First-principles data

hexagonal titanium vanadium oxide Ti3VO8 [P63mc]
functional: r2SCAN
total magnetic moment per atom: 0.08 μB/atom

monoclinic iron nickel selenide Fe3Ni3Se4 [Cm]
functional: PBEsol
total magnetic moment per atom: 0.89 μB/atom

Cs2NiO2 [I4/mmm], on the lattice of Rb2NiO2
functional: LAK
total magnetic moment per atom: 0.40 μB/atom

rhombohedral cesium cadmium nickel fluoride Cs4CdNi3F12 [R-3m]
functional: rSCAN
total magnetic moment per atom: 0.30 μB/atom

MnPt [P4/mmm]
functional: PBEsol
total magnetic moment per atom: 0.00 μB/atom

rhombohedral C2MnNiO6 [R-3]
functional: PBEsol
total magnetic moment per atom: 0.30 μB/atom

CoAu2Cu3 [P2/m], +0.5% biaxial strain in the (001) plane
functional: PBE
total magnetic moment per atom: 0.27 μB/atom

half-Heusler HoNiSb
functional: HSE03
total magnetic moment per atom: 1.24 μB/atom

CuCo6 [Cmcm]
functional: MS2
total magnetic moment per atom: 1.53 μB/atom

CoNbF6 [P42/mcm]
functional: r2SCAN
total magnetic moment per atom: 0.50 μB/atom

NaLa2FeO6 [R-3], +2% biaxial strain in the (11-20) plane
functional: HSE06
total magnetic moment per atom: 0.30 μB/atom

shandite Co3S2Sn2
functional: PBEsol
total magnetic moment per atom: 0.13 μB/atom
expt.: saturation moment per atom = 0.1286 μB (single crystal, 2 K, SQUID magnetometry)

monoclinic Co-Al compound CoAl [Cm], biaxial ε_∥ = +2%, (010) plane
functional: LDA
total magnetic moment per atom: 0.08 μB/atom

tetragonal CoNa5O2S [P4/mmm], biaxial ε_∥ = -1%, (001) plane
functional: PBE
total magnetic moment per atom: 0.22 μB/atom

tetragonal CuLi2MoNaSe4 [P-42m]
functional: PBE
remark: not the ground state
total magnetic moment per atom: 0.22 μB/atom

rhombohedral manganese iron telluride Mn2FeTe3 [R32], biaxial ε_∥ = -0.75%, (0001) plane
functional: PBE
total magnetic moment per atom: 1.59 μB/atom